Computed values

PBEsol predicts that Mg2AlBiO6 (space group R3) (+0.8% biaxial strain parallel to (0001)) has a cell volume per atom of 10.8 A^3/atom.
MACE-MPA-0 (machine-learned potential) gives RhCo2Ni (space group Pmm2) (+0.75% biaxial strain parallel to (001)) a cell volume per atom of 12.0 A^3/atom.
r2SCAN gives CdGeS2 (space group P4/mmm) a cell volume per atom of 20.0 A^3/atom.
rev-vdW-DF2 gives GeSb6S10 (space group R-3m) (-3% biaxial strain in the (0001) plane) a cell volume per atom of 23.0 A^3/atom.
PET-MAD-S 1.6 (machine-learned potential) gives spinel nickel cobalt sulfide a cell volume per atom of 14.3 A^3/atom.
PET-MAD-S 1.6 (machine-learned potential) predicts that PbSiGe6 (space group I-4) (-0.75% biaxial strain in the (110) plane) has a cell volume per atom of 24.3 A^3/atom.
PBEsol gives TlPbGeO3F (space group P-6m2) (P = 15 GPa) a cell volume per atom of 16.1 A^3/atom.
HSE06 gives Li5PO5 (space group C2/m) a cell volume per atom of 7.9 A^3/atom.
As measured, NiTiO3 (R-3) has a volume of 10.08 Å³/atom (diffraction). SevenNet-0 (machine-learned potential) predicts that NiTiO3 (space group R32) (R32 order with 12% unlike pairs) has a cell volume per atom of 10.7 A^3/atom.
PBEsol+D3(BJ) gives InGaS2Se (space group Cmc2_1) a cell volume per atom of 22.0 A^3/atom.
PET-OMAD-S (machine-learned potential) predicts that In3AlGaP2As3 (space group Pm) (-1.6% uniaxial strain along [001]) has a cell volume per atom of 24.7 A^3/atom.
r2SCAN predicts that TcPt3O6 (space group Cmmm) (+1.5% biaxial strain parallel to (010)) has a cell volume per atom of 11.5 A^3/atom.
In experiments on Ba3MgTa2O9 (P-3m1) at ambient pressure, the volume is 13.65 Å³/atom (diffraction). HISS predicts that Ba3MgTa2O9 (space group P-3m1) (at 9 GPa) has a cell volume per atom of 12.8 A^3/atom.
HSE06+D3 predicts that C3H12InN (space group R3m) (at 3 GPa) has a cell volume per atom of 8.5 A^3/atom.
r2SCAN predicts that RuNi3Cu3Al (space group R3m) has a cell volume per atom of 11.6 A^3/atom.
SCAN gives Fe5Sn (space group P-3m1) a cell volume per atom of 13.0 A^3/atom.